Calculated properties

At the r2SCAN+D3(BJ)-ATM level, α-quartz silica (P3_221) (remark: without LO-TO splitting) shows an ω_max(Γ) of 1161 cm-1. Experimentally, SiO2 (P3221) has a highest zone-centre phonon of 1157 cm⁻¹ (1.5 K, infrared reflectivity fit).